DFT results

hybrid DFT (HSE06) gives TmOBr [R3̄m] (remark: 4f levels left out) a theoretical VBM–CBM gap of 4.96 eV.
DFT (r2SCAN) predicts that tantalum beryllium silicide (TaBeSi) [P6₃/mmc] has an incompressibility of 192 GPa.
DFT (r2SCAN) predicts that Hf3TiB2C3 [P3m1] has an electrical resistivity due to phonon scattering at 300 K in the direction of highest conductivity, calculated with r²SCAN of 19.03 uOhm cm, a resistivity ratio of the least conductive to the most conductive direction at the r2SCAN level of 1.15, a phonon-limited resistivity at 77 K from the Ziman formula (r2SCAN) of 1.47 uOhm cm, a relative temperature coefficient of the electron-phonon resistivity, d(ln ρ)/dT, at 300 K of 0.508 % per K, a Drude relaxation time at 300 K (r2SCAN) of 17.7 fs and a Drude plasma frequency calculated with r2SCAN of 3.65 eV.
r2SCAN+rVV10 gives the (112) surface of zinc beryllium telluride (ZnBeTe₂) [P4̄m2] a γ_surf of 0.49 J m-2.
r2SCAN+rVV10, from the elastic constants predicts that Cs₃AlBi₂ intermetallic [P2₁/c] has a polycrystalline longitudinal sound velocity of 2.01 km s⁻¹, a shear-wave speed in the polycrystal of 1.09 km s⁻¹ and a Debye characteristic temperature from elastic data of 100 K.
r2SCAN+U gives Ge2V2O7 [C2/c] a volume of 12.7 Å3/atom.
first-order quasi-harmonic phonons in HSE06 (with r2SCAN's k-mesh correction) gives chalcopyrite MgSiAs2 [I-42d] a maximum linear thermal expansion coefficient over all directions at 300 K (HSE06) of 8.8 ×10⁻⁶ K⁻¹.
a Pourbaix diagram (r2SCAN, with tabulated energies of ions and oxides) predicts that sodium lanthanum platinum oxide (NaLaPt₂O₆) [Pmn2₁] (pH: 7) has an energy above the Pourbaix hull at pH = 7 and E = 1.23 V of 0.22 eV atom⁻¹, a mole fraction of constituent elements other than O and H leached or evolved as gas at 1.23 V, pH 7 of 50 % and a volume of oxygen-bearing solid decomposition products relative to the original volume at 1.23 V and pH 7 of 0.5.
r2SCAN+rVV10 predicts that mercury indium telluride (HgIn₂Te₂) [P2₁/m] has an E_form of -0.27 eV atom⁻¹.
hybrid DFT (HSE06) gives ErLuO₂(O₂) [Cm] (remark: 4f levels left out) a theoretical Eg^dir of 6.00 eV.
r2SCAN+rVV10 predicts that Li₂TiOF₄ [Pnma] has an E_form of -3.36 eV atom⁻¹.
DFT (r2SCAN) gives MgHf2S4 [Fd-3m] an E_form of -1.65 eV atom⁻¹.